- rhombohedral TaVC2 (space group R-3m, #166): DFT-PBEsol density of states N(E) averaged over approximately E_F ± 0.2 eV 0.416 states/eV per atom, mean Fermi velocity ⟨v_F⟩ 4.864 10⁵ m/s
- rock-salt ZrN (space group Fm-3m): DFT-r2SCAN density of states N(E) averaged over approximately E_F ± 0.2 eV 0.323 states/eV per atom, mean Fermi velocity ⟨v_F⟩ 10.50 10⁵ m/s, G_Hill 156.5 GPa, Young's modulus (Voigt–Reuss–Hill average) 392.0 GPa, elastic constant C11 557.8 GPa, elastic constant C12 117.0 GPa; vs lab value: shear modulus 159 GPa (NaCl type), Young's modulus 510 GPa (fcc), C11 471 GPa (295 K, neutron scattering), C12 88 GPa (rock salt)
- FeCoPt2B4 (space group Pm): DFT-PBE (remark: doubtful: the average over energy may be far from the value at the Fermi level itself, and can even change the other way) density of states N(E) averaged over approximately E_F ± 0.2 eV 0.235 states/eV per atom
- monoclinic ordered Al0.5In1.5NAs (space group Pm, #6), under uniaxial strain of -2.25% in the [100] direction, other dimensions fixed: SCAN density of states N(E) averaged over approximately E_F ± 0.2 eV 0.101 states/eV per atom
- monoclinic ordered Hf0.5Ti0.5IrSi2 (space group Pm, #6), -2% uniaxial strain parallel to [010]: DFT-r2SCAN density of states N(E) averaged over approximately E_F ± 0.2 eV 0.494 states/eV per atom, strain energy 2.767 meV atom⁻¹, uniaxial tensile stress (negative in compression) -2.929 GPa
- rock-salt niobium carbide (space group Fm-3m, #225): DFT-PBEsol density of states N(E) averaged over approximately E_F ± 0.2 eV 0.358 states/eV per atom, mean Fermi velocity ⟨v_F⟩ 8.244 10⁵ m/s, G_Hill 215.0 GPa, Young's modulus (Voigt–Reuss–Hill average) 527.6 GPa, elastic constant C11 714.9 GPa, elastic constant C12 125.6 GPa; vs lab value: shear modulus 188 GPa (B1, 300 K), Young's modulus 580 GPa, C11 620 GPa (rock salt, single crystal), C12 200 GPa (rock salt, single crystal)
- orthorhombic NbWSi4 (space group Amm2, #38): DFT-PBE density of states N(E) averaged over approximately E_F ± 0.2 eV 0.570 states/eV per atom
- trigonal PdNiGe (space group P3m1, #156), (0001) in-plane biaxial strain of -0.8%: DFT-PBE density of states N(E) averaged over approximately E_F ± 0.2 eV 0.468 states/eV per atom, strain energy 0.544 meV atom⁻¹, mean in-plane stress σ_∥ (positive = tensile) -0.748 GPa
- hexagonal Ta4WN5 (space group P-6m2, #187), -2% uniaxial strain parallel to [0001]: DFT-PBEsol density of states N(E) averaged over approximately E_F ± 0.2 eV 0.206 states/eV per atom, strain energy 9.774 meV atom⁻¹, uniaxial tensile stress (negative in compression) -15.11 GPa
- tetragonal IrPd2NiGe2 (space group P-4m2, #115): DFT-PBE density of states N(E) averaged over approximately E_F ± 0.2 eV 0.384 states/eV per atom
- hcp aluminum (space group P6_3/mmc, #194), (0001) in-plane biaxial strain of +1%: DFT-PBE density of states N(E) averaged over approximately E_F ± 0.2 eV 0.426 states/eV per atom, mean Fermi velocity ⟨v_F⟩ 14.71 10⁵ m/s, strain energy 1.668 meV atom⁻¹, mean in-plane stress σ_∥ (positive = tensile) 1.296 GPa
- orthorhombic ordered Hf0.5Ti0.5Si2 (space group Amm2, #38), +2% uniaxial strain parallel to [100]: DFT-PBE density of states N(E) averaged over approximately E_F ± 0.2 eV 0.241 states/eV per atom